Simulation summary

Sr$_{2}$RuTaO$_{6}$ [P4/mmm], +2.25% uniaxial strain along [110], other dimensions held / SevenNet-l3i5 (machine-learned potential) / strain energy E$_{s}$: 5.530 meV atom⁻¹ / uniaxial normal stress (compression negative): 5.899 GPa
rutile SnO$_{2}$, +2.25% shear strain between [100] and [001] / PBE / strain energy E$_{s}$: 1.691 meV atom⁻¹ / shear stress τ: 1.906 GPa
SiGe [P63/mmc] / PET-OMat-S (machine-learned potential) (remark: doubtful: it relaxed to a cell whose proportions differ from the given one's by over 8%) / energy per atom referenced to the R3m structure: 369.4 meV atom⁻¹
Re2MoO9 [P4/mmm], -3% uniaxial strain along [110] / RPBE / near-Fermi-level density of states (DOS, window half-width ≈ 0.4 eV): 0.174 states/eV per atom
Mg5S3Se2 [I-4m2] / PET-OMAD-S (machine-learned potential) (remark: without LO-TO splitting) / highest Γ-point phonon frequency: 374 cm^-1
Re$_{3}$B [Cmcm] / PBE / formation energy from the elements: -0.20 eV/atom
MgAl$_{2}$NbO$_{6}$ [R32] / MACE-MPA-0 (machine-learned potential) (remark: without LO-TO splitting) / highest Γ-point phonon frequency: 743 cm^-1
zinc-blende InAs / PBE+D3(BJ) / volume per atom: 28.8 Å³/atom; vs lab value: volume 27.79 Å³/atom (diffraction)
BaSrHf2O6 [P4/mmm], +2% uniaxial strain along [110] / PBE / calculated lowest direct band-gap energy E$_{dir}$: 3.829 eV
Ga$_{2}$Al$_{3}$P$_{5}$ [R3m] / LDA / volume per atom: 20.0 Å³/atom
half-Heusler YNiBi [F-43m], +3% biaxial strain in the (001) plane / LDA (VWN) (remark: doubtful: the gap is so narrow that the bands may be crossed or inverted) / calculated lowest direct band-gap energy E$_{dir}$: 0.152 eV
CSi$_{7}$ [R3] / r2SCAN (remark: doubtful) / near-Fermi-level density of states (DOS, window half-width ≈ 0.2 eV): 0.085 states/eV per atom
MoW$_{3}$Te$_{8}$, ultrathin sheet / PBEsol / directionally averaged hole effective mass (harmonic mean): 0.478 m_0
MgSnO$_{3}$ [R32] / PET-OMat-S (machine-learned potential) / volume per atom: 11.7 Å³/atom
Nb$_{8}$C$_{3}$N$_{5}$ [Amm2], +2.25% uniaxial strain along [010] / PBEsol / near-Fermi-level density of states (DOS, window half-width ≈ 0.4 eV): 0.430 states/eV per atom / strain energy E$_{s}$: 12.43 meV atom⁻¹ / uniaxial normal stress (compression negative): 16.31 GPa
HfPdSi2 [Pmma] / PBEsol / calculated E$_{g}$: 0.00 eV
TaNbO$_{5}$ [Pmm2], -1% uniaxial strain along [001] / PBE / directionally averaged hole effective mass (harmonic mean): 2.056 m_0 / strain energy E$_{s}$: 1.278 meV atom⁻¹ / uniaxial normal stress (compression negative): -2.667 GPa
Zr$_{2}$V [P-6m2] / SevenNet-0 (machine-learned potential) / volume per atom: 20.2 Å³/atom
YMnO$_{3}$ [R-3c] / PBE / volume per atom: 11.4 Å³/atom; vs lab value: YMnO3 (P63cm): volume 12.52 Å³/atom (200 K, diffraction)
AgAl [P-6m2], +1% biaxial strain in the (0001) plane / PBEsol / a-axis lattice constant: 2.947 Å / c-axis lattice parameter: 4.346 Å / crystal density: 6.849 g/cm3 / mean nearest-neighbour distance: 2.760 Å / shortest bond length from Al to its first coordination sphere: 2.760 Å / maximum distance from Al to its first-shell neighbors: 2.947 Å
rhombohedral Sb [R-3m], -1% biaxial strain in the (10-10) plane / vdW-DF-C09 / strain energy E$_{s}$: 0.824 meV atom⁻¹ / mean in-plane stress σ$_{∥}$ (positive = tensile): -0.632 GPa
Ti5Sn3 [P63/mcm] / PW91 / near-Fermi-level density of states (DOS, window half-width ≈ 0.4 eV): 0.969 states/eV per atom
CdZnSeTe [Pmm2] / BLYP+D3 / softest optical mode frequency at q = 0 (negative if unstable): 37.42 cm^-1
Au$_{3}$In$_{4}$Sn$_{2}$ [P-3m1], +2.25% uniaxial strain along [0001] / PBEsol / near-Fermi-level density of states (DOS, window half-width ≈ 0.2 eV): 0.367 states/eV per atom / strain energy E$_{s}$: 2.436 meV atom⁻¹ / uniaxial normal stress (compression negative): 1.429 GPa
cubic CsSnBr$_{3}$ [Pm-3m], +2.4% biaxial strain in the (111) plane, other dimensions held / WC / calculated lowest direct band-gap energy E$_{dir}$: 0.407 eV
GaSb [F-43m], on the lattice of GaBi / PBEsol (remark: without LO-TO splitting) / highest Γ-point phonon frequency: 192 cm^-1; vs lab value: GaSb (F-43m): highest zone-centre phonon 226 cm⁻¹ (by Raman scattering, on a bulk sample)
Rb$_{2}$PbCdCl$_{6}$ [P4/mmm] / PBEsol / formation energy from the elements: -1.48 eV/atom
IrAl$_{2}$ [P4/mmm], +0.5% uniaxial strain along [110] / PBEsol / softest optical mode frequency at q = 0 (negative if unstable): 188.0 cm^-1
Fe2CoMn [Cmcm] / LDA / near-Fermi-level density of states (DOS, window half-width ≈ 0.2 eV): 0.998 states/eV per atom
HfTa$_{2}$WC$_{4}$ [R3m] / PET-MAD-S 1.6 (machine-learned potential) / formation energy from the elements: -0.62 eV/atom
Na$_{3}$Cl$_{2}$I [P-3m1], +2.4% biaxial strain in the (0001) plane / LDA / calculated E$_{g}$: 2.94 eV
BiScO$_{3}$ [Pm-3m] / PBEsol / energy per atom referenced to the P4mm structure: 218.4 meV atom⁻¹